First-principles data

With rev-vdW-DF2, we obtain for SnGe3SSe3 (space group Pm) (at 2 GPa) a unit-cell edge length a of 4.289 Å, a unit-cell edge length b of 3.878 Å, a c of 10.85 Å, a mass per unit volume of 5.573 g/cc, a ⟨dNN⟩ of 2.550 Å and a shortest Ge–neighbor distance in the first coordination shell of 2.398 Å. With r2SCAN meta-GGA, we obtain for Ga4In2As5Sb (space group No. 156) ([11-20] axis strained uniaxially by +1%) a unit-cell edge length a of 4.163 Å, a c of 20.51 Å, a mass per unit volume of 5.386 g/cc, a ⟨dNN⟩ of 2.522 Å, a shortest In–neighbor distance in the first coordination shell of 2.598 Å and a longest center-to-vertex distance in the In coordination polyhedron of 2.722 Å. Calculations on ZrRbCsF6 (space group No. 164) ([1-100] axis strained uniaxially by +0.75%) with r2SCAN meta-GGA yield a unit-cell edge length a of 6.308 Å, a c of 9.699 Å, a mass per unit volume of 4.231 g/cc, a ⟨dNN⟩ of 2.236 Å, a shortest Cs–neighbor distance in the first coordination shell of 3.003 Å and a longest center-to-vertex distance in the Cs coordination polyhedron of 3.231 Å. With DFT (PBE), we obtain for SnZnN2 (space group No. 160) a unit-cell edge length a of 3.425 Å, a c of 16.63 Å, a mass per unit volume of 6.255 g/cc and a ⟨dNN⟩ of 2.065 Å. With PBE+U, we obtain for Cr2Pb3Ge4O14 (space group No. 1) a unit-cell edge length a of 4.894 Å, a unit-cell edge length b of 8.482 Å and a c of 8.947 Å. With DFT (PBE), we obtain for tetragonal HfO2 (biaxial ε∥ = -1%, (001) plane) a unit-cell edge length a of 3.553 Å, a c of 5.252 Å, a mass per unit volume of 10.54 g/cc, a ⟨dNN⟩ of 2.054 Å, a shortest O–neighbor distance in the first coordination shell of 2.054 Å and a longest center-to-vertex distance in the O coordination polyhedron of 2.054 Å. Experimentally, unstrained HfO2 (phase not stated) has a density of 10.2 g/cm³. Calculations on HfGeO4 (space group No. 65) ([010] axis strained uniaxially by +1.5%) with DFT (PBE) yield a unit-cell edge length a of 6.572 Å, a unit-cell edge length b of 6.800 Å, a c of 3.064 Å, a mass per unit volume of 7.641 g/cc, a ⟨dNN⟩ of 1.963 Å and a shortest Ge–neighbor distance in the first coordination shell of 1.920 Å. With DFT (PBE), we obtain for thortveitite-type Mg2As2O7 (space group C2/m) (-2% uniaxial strain along [100]) a unit-cell edge length a of 6.482 Å, a unit-cell edge length b of 8.729 Å, a c of 4.857 Å, a mass per unit volume of 3.845 g/cc, a ⟨dNN⟩ of 1.777 Å and a shortest As–neighbor distance in the first coordination shell of 1.706 Å. Experiment gives Mg2As2O7 (C2/m) a = 6.567, b = 8.524, c = 4.739 Å (X-ray diffraction, on the paper's own axes). Experiment gives unstrained Mg2As2O7 (thortveitite type, C2/m) a density of 3.982 g/cm³ (directly measured density).